{"compound": "Al7As4Sb3", "space_group": "R3m", "system": "-3% biaxial strain in the (0001) plane", "method": "DFT-PBE", "lattice strain perpendicular to the (0001) planes [%]": 1.560}
{"compound": "Nb2CrO6", "space_group": "P4_2/mnm", "method": "PBE+U", "highest spin moment of any atom [μ_B]": 3.170}
{"compound": "CaNiSnO4", "space_group": "Pnma", "method": "PBE+U", "lattice parameter along the a axis [Å]": 11.29, "unit-cell edge length b [Å]": 6.173, "c lattice constant [Å]": 5.414}
{"compound": "Al6WO12", "space_group": "R-3", "method": "PET-OMat-S+D3(BJ) (machine-learned potential)", "V/N [Å³ per atom]": 9.2}
{"compound": "ScZrH4", "space_group": "R-3m", "method": "PET-MAD-S 1.6 (machine-learned potential)", "remark": "without LO-TO splitting", "highest Γ-point phonon frequency [cm-1]": 1336}
{"compound": "SnZnTe2", "space_group": "R3m", "method": "DFT (LDA)", "electron effective mass [m0]": 0.30}
{"compound": "Ba2PbNb3O9", "space_group": "P4/mmm", "system": "at 5 GPa", "method": "DFT-PBE", "remark": "doubtful", "D(E) averaged from about 0.4 eV below to about 0.4 eV above EF [states/eV per atom]": 0.274}
{"compound": "Ba2PCl", "space_group": "R-3m", "method": "DFT-PBEsol", "V/N [Å³ per atom]": 33.9, "measured": "volume 35.15 Å³/atom (diffraction)"}
{"compound": "Sn3GeSe4", "space_group": "P4/mmm", "method": "PET-OMAD-S (machine-learned potential)", "V/N [Å³ per atom]": 25.2}
{"compound": "Cs2AgLaCl6", "space_group": "Fm-3m", "method": "DFT-r2SCAN", "calculated minimum direct energy gap [eV]": 4.173}
{"compound": "CuSbOSe", "space_group": "R3m", "method": "PBE0", "remark": "doubtful: the k-points may have missed a band edge, or a crossing of bands", "calculated band gap [eV]": 1.70}
{"compound": "PbZnSnSe4", "space_group": "I-4", "system": "+1% uniaxial strain along [001]", "method": "DFT-r2SCAN", "strain averaged over the two transverse directions [%]": -0.249}